* TiCu2Al2 (I4/mmm): hybrid DFT (HSE06) lowest optical phonon at the zone centre (negative if imaginary) 120.4 cm⁻¹
* SrAuAg (P-1): DFT (PBEsol) lattice constant a 4.722 Å, lattice constant b 5.959 Å, lattice constant c 6.078 Å, density 9.030 g/cm³, mean distance to the nearest neighbour 2.914 Å, mean distance from Ag to its 10 nearest neighbours 3.141 Å
* NaAsTe2 (R-3m): PET-OMat-S (machine-learned potential) (remark: without LO-TO splitting) top optical phonon 180 cm-1
* Na2YBiTeSe3 (Pm): DFT (r2SCAN) (remark: doubtful) mean electron mass 0.25 m_e
* YFe2S3 (P-3m1): DFT (PBEsol) (remark: not the ground state) transverse speed of sound in a polycrystal 2.488 km/s, elastic Debye temperature 326.8 K
* GaAl5P5As (Cm): DFT (r2SCAN) lowest optical phonon at the zone centre (negative if imaginary) 89.06 cm⁻¹, mean electronic relative permittivity 7.814, long-wavelength refractive index (mean over directions) 2.795
* GaAl3N4 (R-3m), uniaxial ε_[1-100] = +1.5%, ε⊥ = 0: r2SCAN+D3(BJ) calculated smallest direct gap 4.450 eV; vs lab value: GaAl3N4 (alloy, P63mc): band gap = 5.2 eV (film, doped, 295 K, photoluminescence)
* Sr4PbTe3Se2 (Cm): rev-vdW-DF2 hole mass (harmonic mean over directions) 0.248 m_e
* SrCaNBr (P-3m1): PET-OMat-S (machine-learned potential) energy of formation -1.42 eV/atom
* Sc3TiIr4 (P4/mmm): DFT (PBEsol) lowest optical phonon at the zone centre (negative if imaginary) 60.20 cm⁻¹, resistivity from phonons at 300 K (in the basal plane) 21.90 μΩ cm, resistivity from phonons at 300 K (along c) 7.769 μΩ cm, electrons' mean free path at 300 K 14.57 nm
* BaPdAlSi2 (I4mm): SevenNet-l3i5 (machine-learned potential) lowest optical phonon at the zone centre (negative if imaginary) 84.47 cm⁻¹
* Ta3TiC2 (P-3m1): optB88-vdW (remark: doubtful: it includes the strain energy of another functional's geometry) energy of mixing from Ti2C and Ta2C in the P-3m1 structure -4.377 meV/atom
* CsRbGeBr4 (I4mm): MACE-MPA-0+D3(BJ) (machine-learned potential) energy of formation -1.57 eV/atom
* Y3CuSe6 (P-1): DFT (PBEsol) energy of formation -1.35 eV/atom
* W2Cu3Zn (P4/mmm): PET-OMat-S (machine-learned potential) shear modulus (Hill average) 66.95 GPa, Young's modulus (Hill average) 178.2 GPa, elastic constant C11 288.9 GPa, elastic constant C12 117.8 GPa, elastic constant C13 151.9 GPa, elastic constant C33 185.8 GPa
* YInCu2O4 (P-3m1), 1:1 superlattice: PET-OMAD-S+D3(BJ) (machine-learned potential) elastic Debye temperature 323.8 K